{"compound": "NbAs2", "space_group": "I4/mmm", "system": "on the lattice of WAs2", "method": "PBE+D3(BJ)", "near-Fermi-level density of states (DOS, window half-width ≈ 0.2 eV) [states/eV per atom]": 0.757, "mean Fermi velocity ⟨v_F⟩ [10⁵ m/s]": 4.652}
{"compound": "Hg2STe", "space_group": "P4/mmm", "system": "at 3 GPa", "method": "DFT-PBEsol", "atomic volume [Å³/atom]": 23.1}
{"compound": "SnSeTe", "space_group": "P3m1", "method": "PBE+D3(BJ)", "atomic volume [Å³/atom]": 27.1}
{"compound": "pyrochroite MnH2O2", "space_group": "P-3m1", "method": "revTPSS", "remark": "not the ground state", "directional harmonic mean hole mass ⟨1/m_h*⟩⁻¹ [m_e]": 1.168, "maximum site-projected spin moment [Bohr magnetons]": 4.484, "measured": "ordered moment = 4.9 μB (trigonal, for Mn, 4.2 K)"}
{"compound": "SrMnOTe", "space_group": "Cmcm", "method": "CHGNet 0.3.0 (machine-learned potential)", "remark": "doubtful: it relaxed to a cell whose proportions differ from the given one's by over 8%; without LO-TO splitting", "top zone-centre optical mode [cm^-1]": 423}
{"compound": "GeTi3O8", "space_group": "R3m", "system": "+3.6% biaxial strain in the (0001) plane, other dimensions held", "method": "DFT-PBEsol", "remark": "doubtful", "directional harmonic mean hole mass ⟨1/m_h*⟩⁻¹ [m_e]": 1.573}
{"compound": "CoSbS", "space_group": "P2_13", "system": "-1.6% biaxial strain in the (001) plane", "method": "MACE-MPA-0+D3(BJ) (machine-learned potential)", "atomic volume [Å³/atom]": 15.8, "measured": "unstrained CoSbS (Pmn21): volume = 17.15 Å³/atom (diffraction)"}
{"compound": "SrCa6Cd", "space_group": "P4/mmm", "method": "DFT-PBEsol", "remark": "doubtful: the k-mesh, or the interpolation on it, may be too coarse", "near-Fermi-level density of states (DOS, window half-width ≈ 0.2 eV) [states/eV per atom]": 0.997}
{"compound": "MnCuCd2", "space_group": "P4/mmm", "system": "-2.4% biaxial strain in the (001) plane", "method": "DFT-PBEsol", "near-Fermi-level density of states (DOS, window half-width ≈ 0.2 eV) [states/eV per atom]": 0.655, "spin polarisation near the Fermi level [%]": -50.20, "maximum site-projected spin moment [Bohr magnetons]": 3.773}
{"compound": "BaSrZrHfO6", "space_group": "Pmmm", "method": "DFT (LDA)", "formation energy per atom [eV/atom]": -3.73}
{"compound": "Au4NF", "space_group": "I-4m2", "method": "PET-MAD-S 1.6 (machine-learned potential)", "remark": "without LO-TO splitting", "top zone-centre optical mode [cm^-1]": 459}
{"compound": "HfTi3N2", "space_group": "Amm2", "system": "+1% biaxial strain in the (010) plane, other dimensions held", "method": "DFT-PBEsol", "average distance from each atom to its closest neighbor [Å]": 2.104, "min. N–1NN distance [Å]": 2.083, "longest N–X distance (X = first-shell neighbor) [Å]": 2.212}
{"compound": "cubic BaZrO3", "space_group": "Pm-3m", "system": "+2.4% uniaxial strain along [111], other dimensions held", "method": "DFT (LDA)", "remark": "without LO-TO splitting", "top zone-centre optical mode [cm^-1]": 501, "measured": "unstrained BaZrO3 (cubic perovskite, Pm-3m): highest zone-centre phonon = 516 cm⁻¹ (single crystal, infrared reflectivity with Kramers-Kronig analysis)"}
{"compound": "In2GaAlSb4", "space_group": "Fmm2", "system": "+1.5% biaxial strain in the (001) plane, other dimensions held", "method": "DFT-PBE", "strain energy per atom [meV per atom]": 4.013, "direction-averaged in-plane stress σ_ip (positive for tension) [GPa]": 1.296}
{"compound": "Hf2Sn2SeS7", "space_group": "P1", "system": "+1.5% biaxial strain in the (001) plane", "method": "DFT-PBEsol", "remark": "doubtful: the gap is so narrow that the bands may be inverted", "directional harmonic mean hole mass ⟨1/m_h*⟩⁻¹ [m_e]": 0.718}
{"compound": "Sc2O3", "space_group": "R3m", "system": "+1.2% uniaxial strain along [11-20]", "method": "DFT-PBEsol", "calculated band-gap energy [eV]": 2.92, "measured": "unstrained Sc2O3 (Ia-3): optical gap = 5.65 eV (polycrystal, Tauc analysis of the UV absorption edge)"}
{"compound": "In5PAs4", "space_group": "R3m", "system": "+2.25% shear strain between [11-20] and [1-100]", "method": "DFT-r2SCAN", "calculated band-gap energy [eV]": 0.20}
{"compound": "FeBiSbTe4", "system": "sheet", "method": "HSEsol", "maximum site-projected spin moment [Bohr magnetons]": 3.457}
{"compound": "RuCoNiSi6", "space_group": "Imm2", "method": "PET-OMat-S (machine-learned potential)", "atomic volume [Å³/atom]": 13.8}
{"compound": "InGa3N4", "space_group": "P-4m2", "system": "+1.2% biaxial strain in the (001) plane", "method": "DFT-PBEsol", "remark": "without LO-TO splitting", "top zone-centre optical mode [cm^-1]": 650}
{"compound": "PtTe", "space_group": "R-3m", "system": "-3.6% biaxial strain in the (10-10) plane, other dimensions held", "method": "optB88-vdW", "near-Fermi-level density of states (DOS, window half-width ≈ 0.2 eV) [states/eV per atom]": 0.513, "mean Fermi velocity ⟨v_F⟩ [10⁵ m/s]": 7.827, "strain energy per atom [meV per atom]": 29.82, "direction-averaged in-plane stress σ_ip (positive for tension) [GPa]": -6.078}
{"compound": "BaO2", "space_group": "Pnma", "system": "at 4.5 GPa", "method": "HSE06@PBE", "calculated direct gap E_g,dir [eV]": 5.420}
{"compound": "TaV2MoCN3", "space_group": "P3m1", "method": "DFT-PBEsol", "DOS(E_F) [states/eV per atom]": 0.274}
{"compound": "H12CuSnN2O6", "space_group": "P-1", "system": "+1.5% biaxial strain in the (100) plane", "method": "r²SCAN+D3(BJ)", "a [Å]": 4.745, "lattice parameter b [Å]": 5.594, "unit-cell parameter c [Å]": 6.703, "ρ [g/cm³]": 3.138, "average distance from each atom to its closest neighbor [Å]": 1.093, "min. Sn–1NN distance [Å]": 2.053}